DFT (LDA) predicts that the neutral Bi vacancy (site 1 of 2) in Bi2Sb2SeTe5 (Cm) (30-atom cell, from the pure elements) (remark: doubtful: it includes the strain energy of another functional's geometry) has a defect formation enthalpy ΔHf of 2.6 eV.
HSE06@PBE gives a free-standing 2D crystal of GaS an electron affinity (EA) of 3.4 eV.
DFT-PBE predicts that the (100) N3Nb2V surface (Pmn2_1) (7.3 Å film) has an average nearest-neighbor distance of 2.069 Å, a slab thickness d between the centres of the outermost atoms of 5.768 Å and a shortest nearest-neighbor distance of 1.940 Å.
PBE+D3(BJ) predicts that the neutral P vacancy in HgK4P2 (R-3m) (28-atom cell, from the pure elements) (remark: doubtful: it includes the strain energy of another functional's geometry) has a defect formation enthalpy ΔHf of 2.7 eV.
SevenNet-0 (machine-learned potential) predicts that Sb substituting for Si in Ca2Mg3Si (R-3m) (1 in 4) has a substitution energy of -1.3 eV.
DFT-PBE gives the (111) Au surface (Fm-3m) (16.8 Å film) an electron work function of 5.1 eV. As measured, the (111) surface of Au (Fm-3m) has a work function of 5.5 eV ((111) face, two-photon photoemission).
HSE06@PBE predicts that zinc-blende CdTe has a calculated bandgap energy of 1.5 eV. Experimentally, CdTe (F-43m) has a band gap of 1.5 eV (bulk).
DFT-PBEsol predicts that a neutral Cd-on-Zn antisite in CdZnSeTe (R3m) (28-atom cell, from the pure elements) has a defect formation enthalpy ΔHf of 0.2 eV.